compound	space group	method	B0 [GPa]	experiment
D1a Ni4W	-	DFT (r2SCAN)	263	-
Sc4ZrNi2Bi	I4/mcm	DFT (r2SCAN)	71	-
CuCdGaS3	P-4	DFT (r2SCAN)	75	-
Sr16Cu7TiO28	P1	r²SCAN+U	104	-
niobium phosphide	#109	r²SCAN+rVV10	199	bulk modulus 207 GPa (synchrotron XRD in a diamond anvil cell)
SnNiSc	#189	DFT (r2SCAN)	115	-
β-iron disilicide	-	DFT (r2SCAN)	197	bulk modulus 243.5 GPa
CuBiTe	#12	r²SCAN+rVV10	25	-
potassium auride	#221	DFT (r2SCAN)	19	-
Pr7P5Te	#63	DFT (r2SCAN)	67	-
Zr4CN3	#166	DFT (PBEsol)	260	-
Rh2Y5Te2	#64	DFT (r2SCAN)	67	-
Zr12CdCa7O32	#8	DFT (r2SCAN)	123	-
Cr2AlC MAX phase	P63/mmc	DFT-LDA	214	bulk modulus 166 GPa (compression in a diamond-anvil cell)
AgInSe2	R-3m	r²SCAN+rVV10	72	AgInSe2 (chalcopyrite, I-42d): bulk modulus 42 GPa
Ir7CoSr24O48	#2	DFT (r2SCAN)	105	-
ThPdSi	P63mc	DFT (r2SCAN)	128	-
cubic indium germanate	-	DFT (r2SCAN)	229	-
Sc11Ga20WO48	F222	DFT (r2SCAN)	183	-
IrFe3Hf2	#194	DFT (r2SCAN)	181	-
Co3Ti2Zr	#123	DFT (r2SCAN)	148	-
AlZnCu2	#25	DFT (r2SCAN)	126	-
IrBi7Sb24S48	#1	r²SCAN+D4	27	-
CrMoB2	#109	DFT (r2SCAN)	264	-